First-principles data

PBE predicts that ordered Ba0.5Sr0.5RuO3 (Amm2, #38) has a net magnetic moment μ of 0.10 μB/atom.

r2SCAN+rVV10 gives BVGe2 (R3m, #160) (remark: not the ground state) a net magnetic moment μ of 0.92 μB/atom.

revPBE predicts that titanium(II) fluoride (TiF2) (Fm-3m, #225) has a net magnetic moment μ of 0.67 μB/atom.

PBE+U gives K5Co2FeO6 (I-42d) a net magnetic moment μ of 0.07 μB/atom.

PBE predicts that RuCo (Pm-3m, #221) has a net magnetic moment μ of 0.89 μB/atom.

r2SCAN predicts that FeCoB2 (P2_1/m, #11) has a net magnetic moment μ of 0.30 μB/atom.

TPSS predicts that γ′-Fe3PdN (biaxially strained by -1.5% in the (001) plane) has a net magnetic moment μ of 1.61 μB/atom.

PBEsol gives BaFe2PbO6 (P4/mmm) (on the lattice of SrFe2PbO6) a net magnetic moment μ of 0.72 μB/atom.

PBEsol gives a freestanding sheet of vanadium(IV) selenide (VSe2) (remark: doubtful) a net magnetic moment μ of 0.19 μB/atom.

PBE+U predicts that BiCrTiO5 (C2/m) has a net magnetic moment μ of 0.00 μB/atom.

PBEsol gives VMnAlC (P-3m1, #164) (P3m1 ordered phase, 0% dissimilar pairs) a net magnetic moment μ of 0.56 μB/atom.

PBEsol gives HgBa2Ca2Mn3O8 (P4/mmm, #123) (lattice fixed to that of HgBa2Ca2Cu3O8) a net magnetic moment μ of 0.66 μB/atom.

HSE06 predicts that MoVSe4 (P-6m2, #187) has a net magnetic moment μ of 0.17 μB/atom.

LDA predicts that Cu6FeGeS8 (F-43m, #216) (5 GPa) has a net magnetic moment μ of 0.11 μB/atom.

PBEsol gives L12 PtNi3 (Pm-3m, #221) a net magnetic moment μ of 0.62 μB/atom. Experiment gives PtNi3 (Pm-3m) a saturation moment per atom of 0.38 μB (Cu3Au type (L1_2), ordered, annealed, ordered; extrapolated to 0 K).

PBE+U gives EuMgGe (Pnma, #62) a net magnetic moment μ of 0.00 μB/atom.

PBE+U predicts that AgNiSiO4 (P212121) has a net magnetic moment μ of 0.00 μB/atom.

PBE+U gives RbMnSbO4 (Pnma, #62) a net magnetic moment μ of 0.00 μB/atom.

r2SCAN predicts that FeCoPtNi (Pmmm, #47) (biaxially strained by +1.5% in the (001) plane) has a net magnetic moment μ of 1.51 μB/atom. When unstrained Fe0.25Co0.25Ni0.25Pt0.25 (alloy, Fm-3m) is measured, the saturation moment per atom is 1.464 μB (magnetization isotherm at 50 K).

PBEsol predicts that CuCoAl (Pmmm, #47) (lattice fixed to that of CuRhAl) has a net magnetic moment μ of 0.00 μB/atom.

PBE predicts that NaSmS2 (P4/mmm) (-0.8% biaxial strain in the (001) plane) has a net magnetic moment μ of 1.25 μB/atom.

LDA predicts that dichromium tritelluride (Cr2Te3) (R-3, #148) (+2.4% [0001] uniaxial strain) has a net magnetic moment μ of 0.01 μB/atom. In experiments on unstrained CrTe1.5 (alloy, P-31c), the saturation moment per atom is 0.72 μB (5 K, magnetisation isotherm).

PBE+U gives CaCoB3O7 (Cmme) a net magnetic moment μ of 0.00 μB/atom.

PBE gives B2 TiCo (Pm-3m, #221) a net magnetic moment μ of 0.44 μB/atom.